{"formula": "CoRu7", "sg": "Amm2", "case": "uniaxial [001] strain of +1%, laterally clamped", "xc": "DFT (LDA)", "density of states within about 0.2 eV of the Fermi energy [states/eV per atom]": 0.955}
{"formula": "ordered GeS0.25Se0.75", "sg": "Pm", "case": "(001) in-plane biaxial strain of -2%", "xc": "rev-vdW-DF2", "cell parameter a [Å]": 4.284, "unit-cell parameter b [Å]": 3.763, "cell parameter along the c axis [Å]": 10.95, "density [g/cm3]": 5.264, "mean NN distance [Å]": 2.533, "shortest Ge–neighbor distance in the first coordination shell [Å]": 2.442}
{"formula": "ZnGeN2", "sg": "R3m", "xc": "mBJ", "remark": "doubtful: the gap is so narrow that the bands may be inverted", "harmonic mean of the directional hole effective masses [m₀]": 0.354}
{"formula": "In5P3As2", "sg": "I-4m2", "xc": "optB88-vdW", "remark": "doubtful: it includes the strain energy of another functional's geometry", "ΔE_f [eV atom⁻¹]": -0.20}
{"formula": "Ni4N", "sg": "P-43m", "xc": "LAK", "density of states within about 0.2 eV of the Fermi energy [states/eV per atom]": 0.833}
{"formula": "Hg4Te2SeS", "sg": "Cm", "xc": "PET-OMAD-S (machine-learned potential)", "mean atomic volume [A^3/atom]": 33.2}
{"formula": "CZTS (Cu2ZnSnS4)", "sg": "I-42m", "case": "uniaxial strain ∥ [001]: -1.6%", "xc": "DFT-r2SCAN", "mean atomic volume [A^3/atom]": 19.7, "measured": "unstrained Cu2ZnSnS4 (I-4): volume = 20.02 Å³/atom (293 K, diffraction)"}
{"formula": "AlGaIn2N4", "sg": "Cm", "xc": "HSE06@PBE", "calculated lowest direct band-gap energy E_dir [eV]": 1.605}